Task: estimate the r²SCAN+U result for Cs₂F₅HV₂ in Cmcm, no. 63.
Answer: calculated E_g 3.39 eV

Task: estimate the GW (G0W0 from r²SCAN) result for F₆NaRbSi in F4̄3m, no. 216 (start: r²SCAN).
Answer: calculated E_g 12.67 eV

Q: What does HSEsol give for Cs₂F₆Ti in P3̄m1, no. 164?
A: The calculated E_g is 7.38 eV.

Task: estimate the HSE06 result for CsGaHg₂S₄ in I4̄2m, no. 121.
Answer: calculated E_g 0.39 eV

Task: estimate the HSE06 result for F₆K₂MnPd in P2₁/c, no. 14.
Answer: calculated E_g 2.73 eV

Q: What does r2SCAN give for CrLiO₆Ta in P4̄2₁m, no. 113?
A: The calculated E_g is 1.04 eV.

Q: What does r2SCAN give for CdCu₂Te₄Zr in P4̄2m, no. 111?
A: The calculated E_g is 1.65 eV.

Experimentally, BaNiO5Y2 (Immm) has a band gap of 2.3 eV (photoemission and inverse photoemission).
Q: What does r²SCAN+U give for BaNiO₅Y₂ in Immm, no. 71?
A: The calculated E_g is 2.73 eV.

Q: What does HSE06 give for As₄Sr₃Zn₂ in C2/m, no. 12?
A: The calculated E_g is 0.00 eV.

Q: What does HSE06 give for Mn5Se2S3 in C2?
A: The calculated E_g is 3.25 eV.

Task: estimate the r²SCAN+rVV10 result for RbErS2 in R-3m (remark: 4f levels left out).
Answer: calculated E_g 2.65 eV

Task: estimate the HSE06 result for BaFLiTe in P4/nmm, no. 129.
Answer: calculated E_g 3.37 eV

Task: estimate the r2SCAN result for KNaSnTe₅ in I4/mcm, no. 140.
Answer: calculated E_g 0.61 eV

Q: What does PBE give for AsNi₇ in Fm3̄m, no. 225?
A: The calculated E_g is 0.00 eV.

Task: estimate the PBE result for CCaO₃ in P2₁2₁2₁, no. 19.
Answer: calculated E_g 4.95 eV

Q: What does HSE06 give for F₄LuRb in Cmcm, no. 63?
A: The calculated E_g is 8.08 eV.